First-principles data

Mg3Hf4Zr2 (space group P-1), at 2 gigapascals; HSE06; volume 22.5 Å³ per atom
Ba3Ca (space group Fm-3m); r2SCAN (remark: doubtful); mean Fermi velocity 2.025 10⁵ m/s
Cd3Zn3S2Se4 (space group P3m1), [1-100] axis strained uniaxially by +1.6%; r2SCAN; calculated smallest direct gap 1.244 eV
Rb3TeH (space group Pm-3m); HSE06; calculated band gap 3.46 eV
LiTaIrAl (space group F-43m), at 8 gigapascals; PBEsol (remark: without LO-TO splitting); highest zone-center phonon frequency 479 cm⁻¹
AlGaSe2 (space group Cm); HSE06+D3(BJ); lowest optical phonon at the zone centre (negative if imaginary) 55.21 cm⁻¹
MoP (space group P-6m2); PBEsol; resistivity at 300 K 10.2 μΩ cm
Ir2RhZn (space group Pmm2); rMS-RPBEl; density of states within about 0.2 eV of the Fermi level 0.863 states/eV per atom; mean Fermi velocity 3.429 10⁵ m/s
Li2ZnGeS4 (space group I-42m); r2SCAN; lowest optical phonon at the zone centre (negative if imaginary) 110.5 cm⁻¹
wurtzite LiF; r2SCAN; volume 9.8 Å³ per atom [measured: LiF (Fm-3m): volume = 8.17 Å³/atom (diffraction)]
CdPtAl5 (space group P4/mmm); r2SCAN; formation energy -0.26 eV per atom
Ba3P2O2Se6 (space group P-3m1); HSE06; calculated band gap 1.96 eV
MgTe (space group Pmmn); r2SCAN; volume 35.9 Å³ per atom [measured: MgTe (P63mc): volume = 33.00 Å³/atom (diffraction)]
YInCO (space group P63mc); MS-B86bl; hole mass (harmonic mean over directions) 0.512 m_e
In2GeSTe2 (space group Fmm2); PBEsol; lattice constant a 5.924 Å; lattice constant b 5.930 Å; lattice constant c 17.57 Å; density 6.342 g/cm³; mean distance to the nearest neighbour 2.786 Å; mean distance from Ge to its nearest neighbour 2.572 Å
CsTlHfF6 (space group P312); PBEsol; bulk modulus 16 GPa
Tl2SrPbBr6 (space group R3); HSEsol; calculated band gap 4.22 eV
Ba2H2BrI (space group P4mm); r2SCAN; formation energy -1.62 eV per atom
NbAs (space group I41md), (110) in-plane biaxial strain of +1%; vdW-DF3-opt2 (remark: without LO-TO splitting); highest zone-center phonon frequency 265 cm⁻¹ [measured: unstrained NbAs (body-centred tetragonal, non-centrosymmetric (C4v), I41md): highest zone-centre phonon = 275 cm⁻¹ (single crystal, 300 K, Raman spectroscopy)]
Na2SrGeBr6 (space group R3); PBEsol; volume 31.0 Å³ per atom
Si5C3Ge2 (space group I-4m2), (001) in-plane biaxial strain of -1.6%; HISS; volume 13.5 Å³ per atom
CdScInO4 (space group Imma); r2SCAN; volume 13.5 Å³ per atom
YNiAg (space group Cmcm); PET-OMat-S (machine-learned potential); volume 19.0 Å³ per atom
Ca2AlNbO6 (space group Fm-3m); vdW-DF-cx; bulk modulus 186 GPa